Cd_In in indium(II) sulfide [P6_3/mmc, hexagonal] (1 out of 16) was studied in PBE+D3(BJ) (remark: doubtful: the moment doesn't fit the electron count, so bands are partly filled on this k-mesh), where its calculated widest gap in the density of states around EF equals 0.589 eV and its calculated HOMO-LUMO energy gap ΔEHL equals 0.000 eV. Measurements on undoped InS (β, orthorhombic, Pnnm) find a band gap of 2.07 eV (indirect).

Within PET-MAD-S 1.6 (machine-learned potential), Al2AsInP2 [P3m1, trigonal] is found to have a V/N of 23.0 Å³/atom.

Within PBE+D3(BJ), an atomically thin sheet of HfSe4Sn [C2/m, monoclinic] (2-layer slab) is found to have a nearest-neighbor distance averaged over all atoms of 2.687 Å, a vertical distance between the top and bottom atoms of 9.367 Å and a mean interlayer spacing ⟨d⟩ of 6.163 Å.

GeO4Sn [C2, monoclinic] was studied in LAK (remark: doubtful: it includes the strain energy of another functional's geometry), where its heat of formation equals -1.66 eV/atom.

Within hybrid DFT (HSE06), AlIn2N3 [Cmc2_1, orthorhombic] is found to have a calculated widest gap in the density of states around EF of 1.546 eV and a calculated HOMO-LUMO energy gap ΔEHL of 1.546 eV.

The (010) surface of LiBi2 [Cmcm] (7.6 Å film) was studied in DFT (PBEsol), where its nearest-neighbor distance averaged over all atoms equals 3.007 Å, its height difference between the highest and lowest nuclei in the film equals 5.866 Å and its minimum distance between any two atoms equals 2.966 Å.

Within LDA (VWN), an atomically thin sheet of platinum disulphide [P-3m1, trigonal] (2-layer slab) is found to have a calculated band gap of 0.69 eV. Measurements on PtS2 (1T layered, P-3m1) find a band gap of 1.03 eV (few layers, film, 3.8 nm, 77 K, STS).

Neutral V_Cs in cesium monosilicide [Cmcm, orthorhombic] (supercell size: 36 atoms) was studied in DFT (PBEsol) (remark: doubtful), where its N(E) within ~0.4 eV of EF equals 0.520 states/eV per atom.